First-principles data

Calculations on orthorhombic TlPbF3 (space group Pnma) with r²SCAN+rVV10 yield a shear modulus G of 11 GPa and an elastic modulus of 29 GPa. Calculations on orthorhombic lutetium oxide hydroxide (space group Pnma) with r²SCANh yield an atomic volume of 10.3 Å³ per atom. With r2SCAN, we obtain for tetragonal SrIrSi2As (space group I4mm) a formation enthalpy of -0.72 eV per atom. With r2SCAN, we obtain for monoclinic LuCu5S4 (space group Pm) a mass density of 6.17 g cm⁻³ and a cohesive energy E_c of 4.26 eV per atom. In experiments on LuCu5S4 (hexagonal Cu5RTe4 type), the density is 5.6 g/cm³ (X-ray density). With r2SCAN, we obtain for tetragonal NbMnAs (space group P4/nmm) a calculated electronic band gap of 0.00 eV. With r2SCAN, we obtain for tetragonal CoCr5S8 (space group I-4m2) an E(lowest collinear) − E(noncollinear) of 0.0 meV per magnetic atom, an energy lowering due to spin noncollinearity with the structure frozen of 0.0 meV per magnetic atom, an E(lowest coplanar or collinear) − E(noncoplanar) of 0.0 meV per magnetic atom, an energy lowering from the trial's own spin structure to the most stable one found, whether collinear or non-collinear of 0.0 meV per magnetic atom, a m_net per magnetic atom (spins free to rotate) of 2.17 μ_B and a magnetisation μ₀M with spins free to rotate of 0.61 T. With r2SCAN, we obtain for orthorhombic NpOsB4 (space group Pbam) a mass density of 12.61 g cm⁻³, an energy relative to competing phases of -33 meV atom⁻¹, a cohesive energy E_c of 6.76 eV per atom and a D(E_F) of 0.35 per eV per atom. With r²SCAN+rVV10, we obtain for KF·2H2O (space group Pmc21) a total magnetic moment per atom of 0.00 μB per atom. With r2SCAN, we obtain for hexagonal Mg2Rh2Zn3Pb (space group P6_3/mmc) a bulk modulus B of 90 GPa. With r2SCAN, we obtain for Fe2Ni3Pt3 (space group R-3m) a calculated electronic band gap of 0.00 eV. With r2SCAN, we obtain for monoclinic cobalt(II) metavanadate (space group P2_1/c) a total magnetic moment per atom of 0.00 μB per atom. In experiments on CoV2O6 (P-1), the saturation moment per atom is 0.3222 μB (powder, in a saturating field, 2 K, magnetisation isotherm). With r²SCAN, from the elastic constants, we obtain for orthorhombic Na2SrCuF7 (space group Cmmm) a v_L (polycrystal) of 5.23 km s⁻¹, a S-wave velocity V_S of the polycrystalline aggregate of 2.91 km s⁻¹ and an elastic Debye temperature of 401 K. With r2SCAN, we obtain for trigonal Ba2TaMoO6 (space group P-3m1) a mass density of 7.52 g cm⁻³, an energy relative to competing phases of 47 meV atom⁻¹ and a cohesive energy E_c of 6.41 eV per atom. Calculations on trigonal LiPdRhF6 (space group P-31c) with PBE yield a formation enthalpy of -1.73 eV per atom. With r2SCAN, we obtain for orthorhombic uranyl oxide (space group Cmmm) a shear modulus G of 34 GPa and an elastic modulus of 90 GPa. Calculations on Sr4Mn2O7 (space group C2/m) with r2SCAN yield a total magnetic moment per atom of 0.00 μB per atom.